Calculations on TaNb₂Si₂C₅ in P3m1, no. 156 with SevenNet-0 (machine-learned potential) yield a cell volume per atom of 12.7 Å^3/atom. With HSE06 hybrid DFT, we obtain for Mg₇ZnSi₄ in P4̄3m, no. 215 a cell volume per atom of 20.7 Å^3/atom. Calculations on V4WRu in Cmmm (-3% biaxial strain in the (001) plane) with r²SCAN+D3(BJ) yield a cell volume per atom of 12.9 Å^3/atom. With PET-MAD-S 1.6 (machine-learned potential), we obtain for Zr₂TiC₃ in Immm, no. 71 a cell volume per atom of 12.2 Å^3/atom. With r²SCAN+rVV10, we obtain for Li₄PbSb₂ in R3̄m, no. 166 a cell volume per atom of 22.4 Å^3/atom. Calculations on Ti₃AlN₄ in Pm3̄m, no. 221 with PET-OMAD-S (machine-learned potential) yield a cell volume per atom of 9.2 Å^3/atom. Calculations on Hg₇Se₆Te in R3m, no. 160 (under 1.5 GPa pressure) with Stillinger-Weber (force field) yield a cell volume per atom of 28.1 Å^3/atom. Calculations on NbMo₂Ir in Ama2, no. 40 with GGA-PBEsol yield a cell volume per atom of 15.6 Å^3/atom. Calculations on TiAl3-type Pd3In in I4/mmm with optB88-vdW yield a cell volume per atom of 16.4 Å^3/atom. With Stillinger-Weber (force field), we obtain for CdZn₄S₄Se in R3m, no. 160 a cell volume per atom of 21.2 Å^3/atom. With r2SCAN meta-GGA, we obtain for Cd₃Hg₂Se₃Te₂ in Cm, no. 8 a cell volume per atom of 31.4 Å^3/atom. Calculations on BaRuPb₂O₆ in R3̄, no. 148 with r2SCAN meta-GGA yield a cell volume per atom of 15.9 Å^3/atom. With DFT-LDA, we obtain for Al₂AsP in R3m, no. 160 a cell volume per atom of 21.3 Å^3/atom. Calculations on Ge₃C in R3̄m, no. 166 with HISS yield a cell volume per atom of 16.8 Å^3/atom. Calculations on TiSi₂C₃ in Pmm2, no. 25 with GGA-PBEsol yield a cell volume per atom of 11.2 Å^3/atom. Calculations on WIr in Cmmm, no. 65 with r2SCAN meta-GGA yield a cell volume per atom of 15.1 Å^3/atom. Measurements on WIr (Pmma) find a volume of 14.78 Å³/atom (diffraction). With PET-OMat-S (machine-learned potential), we obtain for SrAgLiGe₂ in I4̄m2, no. 119 a cell volume per atom of 21.6 Å^3/atom. With r2SCAN meta-GGA, we obtain for NbWMo₄ in P3m1, no. 156 a cell volume per atom of 16.0 Å^3/atom. Calculations on Al₃Sn in Pm3̄m, no. 221 with r²SCAN+D3(BJ) yield a cell volume per atom of 18.5 Å^3/atom. Calculations on YCuAu₄ in R3m, no. 160 with PET-MAD-S 1.6 (machine-learned potential) yield a cell volume per atom of 18.6 Å^3/atom. With HSE06 hybrid DFT, we obtain for Mg₂TiO₄ in C2/m, no. 12 a cell volume per atom of 11.5 Å^3/atom. Calculations on ZrPtGa5 in P4/mmm with GGA-PBEsol yield a cell volume per atom of 17.1 Å^3/atom. With r2SCAN meta-GGA, we obtain for BaZnO₂ in P3₁21, no. 152 (-1% uniaxial strain parallel to [11̄00]) a cell volume per atom of 16.7 Å^3/atom. Experiment gives unstrained BaZnO2 (P3121) a volume of 17.00 Å³/atom (diffraction). Calculations on YIrCoSi₂ in I4̄m2, no. 119 with GGA-PBEsol yield a cell volume per atom of 15.3 Å^3/atom.